4H-zinc selenide (space group P63mc)
functional: DFT-PBE
volume per atom: 24 Å³/atom
experiment: ZnSe (F-43m): volume 22.76 Å³/atom (diffraction)

CdZnO2 (space group P4/mmm)
functional: DFT (LDA)
volume per atom: 11 Å³/atom

CoNiSi4 (space group P4/mmm)
functional: DFT-PBE
volume per atom: 13 Å³/atom

AgCu2Au (space group P3m1)
functional: PET-OMAD-S (machine-learned potential)
volume per atom: 14 Å³/atom

YBiO2Cl2 (space group P4mm), superlattice, 1/1 stacking
functional: TPSS
volume per atom: 18 Å³/atom

Ru2ZnGe (space group P4/mmm)
functional: DFT-PBEsol
volume per atom: 13 Å³/atom

CaLa (space group P4/nmm), superlattice, 2/2 stacking
functional: DFT-PBEsol
volume per atom: 37 Å³/atom

Li4Ag2BiSb (space group P-4m2), superlattice, 2/2 stacking
functional: DFT-PBEsol
volume per atom: 18 Å³/atom

chromium (space group Im-3m)
functional: SevenNet-0 (machine-learned potential)
volume per atom: 12 Å³/atom
experiment: volume 11.99 Å³/atom (diffraction)

In2AlGaP2As2 (space group Pm), superlattice, 3/3 stacking
functional: DFT-PBE
volume per atom: 25 Å³/atom

PtPdSi (space group I-4m2)
functional: WC
volume per atom: 15 Å³/atom

Cu3Te2 (space group P4mm)
functional: DFT-PBEsol
volume per atom: 19 Å³/atom

wurtzite InAs (space group P63mc)
functional: DFT-PBE
volume per atom: 30 Å³/atom
experiment: InAs (F-43m): volume 27.79 Å³/atom (diffraction)

cubic perovskite barium germanate
functional: rigid-ion Morse (force field)
volume per atom: 12 Å³/atom

TaNbSi2C4 (space group P3m1), superlattice, 1/1 stacking
functional: PET-OMAD-S (machine-learned potential)
volume per atom: 12 Å³/atom

AlGaB2P4 (space group P3m1), 1 + 1 superlattice
functional: DFT-PBEsol
volume per atom: 16 Å³/atom

Si4C2SnGe (space group Pm), 1 + 1 superlattice
functional: PET-OMat-S (machine-learned potential)
volume per atom: 17 Å³/atom

B2 rubidium bromide
functional: DFT-PBE
volume per atom: 37 Å³/atom
experiment: RbBr (Fm-3m): volume 40.65 Å³/atom (diffraction)

Ti4Si2PbGe (space group Pmmm), superlattice, 1/1 stacking
functional: DFT (LDA)
remark: doubtful: the cell's symmetry or starting geometry may have kept it from a lower structure
volume per atom: 16 Å³/atom

In2AlGaN4 (space group Cm), 1 + 1 superlattice
functional: PET-OMat-S (machine-learned potential)
volume per atom: 13 Å³/atom

Sn2Pb2Se2TeS (space group P4/mmm), superlattice, 1/1 stacking
functional: DFT-PBE
volume per atom: 30 Å³/atom

hexagonal close-packed lithium
functional: PET-OMAD-S (machine-learned potential)
volume per atom: 20 Å³/atom
experiment: volume 21.34 Å³/atom (78 K, diffraction)

Nb3Sb (space group Pm-3n)
functional: PW91
volume per atom: 18 Å³/atom
experiment: volume 18.24 Å³/atom (diffraction)

4H-silver (space group P63/mmc)
functional: PET-MAD-S 1.6 (machine-learned potential)
volume per atom: 17 Å³/atom
experiment: volume 18.04 Å³/atom (diffraction)